DFT results

We ran HSEsol on ZnSb2 (P4_12_12) and found that its cell volume per atom is 30.4 Å³/atom.
When (SF3)(BF4) (Pnma) is calculated with HSE06+D3, the cell volume per atom is 13.6 Å³/atom. As measured, it has a volume of 13.77 Å³/atom (diffraction).
We ran r2SCAN meta-GGA on La2RhSi3 (P6/mmm) and found that its cell volume per atom is 21.7 Å³/atom.
When CdZnS2 (I-42d) is calculated with HSE06+D3, the cell volume per atom is 21.7 Å³/atom.